Calculated properties

HSE06 run on CaCdC2N4 in R-3m, (1+1) SL finished: theoretical band-gap energy = 4.19 eV
HSE06 run on CsRbLi4Cl6 in C2/m finished: theoretical band-gap energy = 6.59 eV
HSE06 run on CsAuO2 in C2/m finished: theoretical band-gap energy = 2.73 eV
r2SCAN run on CaAuLi in Imm2, at 3 GPa finished: theoretical band-gap energy = 0.00 eV [measured: CaAuLi (Pnma) at ambient pressure: band gap 0 eV (metallic, no gap)]
SCAN+rVV10 run on TiTa2C2 in Immm, using the HfTa2C2 cell parameters finished: theoretical band-gap energy = 0.00 eV
HSE06 run on MgCuZn2 in P63/mmc finished: theoretical band-gap energy = 0.00 eV
HISS run on SrMg2Al2 in I4/mmm, on the lattice of SrMg2In2 finished: theoretical band-gap energy = 0.00 eV
HSE06 run on WVZrSnS8 in P-1 finished: theoretical band-gap energy = 0.00 eV
WC run on Cu2GeSTe2 in Imm2, uniaxially strained by +3% along [001] finished: theoretical band-gap energy = 0.00 eV
HSE06 run on CaZnRuSi2 in I-4m2 finished: theoretical band-gap energy = 0.00 eV
HISS run on ordered Cd0.25Mg0.75S0.5Te0.5 in Pm, biaxially strained by -1.5% in the (001) plane finished: theoretical band-gap energy = 2.16 eV
HSE06 run on ScPbIO6 in P312 finished: theoretical band-gap energy = 3.56 eV
DD-RSH-CAM run on K2Ba2GaBO6 in Cm finished: theoretical band-gap energy = 6.01 eV
TASK run on ordered Mg0.5Cd0.5O in R-3m finished: theoretical band-gap energy = 2.92 eV
r2SCAN0 run on wurtzite CdSe in P63mc, biaxially strained by -1% in the (0001) plane finished: theoretical band-gap energy = 2.60 eV [measured: unstrained CdSe (P63mc): band gap 1.7 eV (300 K)]
r2SCAN run on CaYSb in P4/nmm finished: theoretical band-gap energy = 0.00 eV
SG4 run on Sr2AgMg in P4/mmm, on the lattice of Sr2AgZn finished: theoretical band-gap energy = 0.00 eV
r2SCAN+D3(BJ) run on Ga3AlSb4 in P3m1 finished: theoretical band-gap energy = 0.55 eV
HSE06 run on K2RbLaI6 in R3 finished: theoretical band-gap energy = 4.82 eV
HSE06 run on TiNbO4 in I-4m2, under uniaxial strain of +2% in the [001] direction, other dimensions fixed finished: theoretical band-gap energy = 0.00 eV
HSE06 run on BaCu2O2 in I41/amd finished: theoretical band-gap energy = 2.61 eV
GAM run on ordered Ba2As0.5P0.5 in P4/mmm finished: theoretical band-gap energy = 0.00 eV
DSH run on ordered Sc0.25Ga0.25Al0.5N in Pm, at 8 GPa finished: theoretical band-gap energy = 5.04 eV
HSE06 run on CsAgAlF6 in C2 finished: theoretical band-gap energy = 0.00 eV
DD-RSH-CAM run on ordered Ga0.5Al0.5P0.75Sb0.25 in C2, at 3 GPa finished: theoretical band-gap energy = 1.69 eV
HSE06 run on MgO in P63/m finished: theoretical band-gap energy = 4.88 eV [measured: MgO (Fm-3m): band gap 7.7 eV (direct, optical)]
HSE06 run on V5Ag in Cmmm finished: theoretical band-gap energy = 0.00 eV
DD-r2SCANH run on SrMg2H6 in P4/mmm, at 8 GPa finished: theoretical band-gap energy = 4.92 eV
HISS+SOC run on ordered Cs0.5Rb2.5AuBr2 in C2/m finished: theoretical band-gap energy = 3.67 eV
GW (G0W0 from r2SCAN) run on B6P2AsSb3 in P3m1 finished: theoretical band-gap energy = 0.88 eV
HSE03 run on CdZrO3 in Pnma finished: theoretical band-gap energy = 3.91 eV
r2SCAN+SOC run on LiVF6 in Fm-3m finished: theoretical band-gap energy = 3.39 eV